DFT results

According to DFT-PBEsol, gold(I) sulfide [Pn-3m] has a bulk modulus B of 82 GPa. In the lab, Au2S (Pn-3m) shows a bulk modulus of 18.6 GPa (cubic cuprite-type, powder, 300 K, diamond-anvil cell synchrotron XRD).
At the DFT-PBEsol level, SnPbSSe [R3m] shows a bulk modulus B of 57 GPa.
According to DFT-PBEsol, NbSiC [P4/nmm] has a bulk modulus B of 202 GPa.
At the PET-OMAD-S (machine-learned potential) level, lutetium oxyfluoride [R-3m] shows a bulk modulus B of 133 GPa.
According to DFT-PBEsol, zincblende cadmium telluride [F-43m] has a bulk modulus B of 42 GPa. In experiments on it, the bulk modulus is 42.4 GPa (cubic, 298 K).
According to DFT-PBEsol, CdKP [P4/nmm] has a bulk modulus B of 33 GPa.
According to DFT-PBEsol, rocksalt zirconium carbide has a bulk modulus B of 237 GPa. As measured, it has a bulk modulus of 206 GPa (298 K).
According to DFT-PBEsol, Al3Cu2Ir [P4/mmm] has a bulk modulus B of 161 GPa.
At the PET-OMAD-S (machine-learned potential) level, Ga4Sr [Fmmm] shows a bulk modulus B of 52 GPa.
According to PET-OMAD-S (machine-learned potential), hcp Ru [P63/mmc] (at 6 GPa) has a bulk modulus B of 350 GPa. Measurements on Ru (hcp, P63/mmc) at ambient pressure find a bulk modulus of 320.8 GPa.
According to DFT-PBEsol, rock-salt HfN [Fm-3m] (at 6 GPa) has a bulk modulus B of 319 GPa. Experimentally, HfN (rock salt, Fm-3m) at ambient pressure has a bulk modulus of 306 GPa.
According to DFT-PBEsol, InTiN2 [P4/nmm] (superlattice, 2/2 stacking) has a bulk modulus B of 211 GPa.
At the DFT-PBEsol level, NaCl-type cesium fluoride (P = 1 GPa) shows a bulk modulus B of 31 GPa. In experiments on CsF (NaCl structure, Fm-3m) at ambient pressure, the bulk modulus is 23.89 GPa (298 K, from single-crystal elastic constants).
According to DFT-PBEsol, lithium iodide [Fm-3m] has a bulk modulus B of 23 GPa. Experiment gives it a bulk modulus of 17.1 GPa (ultrasonics).
According to MACE-MPA-0 (machine-learned potential), TiHfC2 [P4/nmm] has a bulk modulus B of 245 GPa.
At the PET-MAD-S 1.6 (machine-learned potential) level, B2 GaRu [Pm-3m] shows a bulk modulus B of 187 GPa.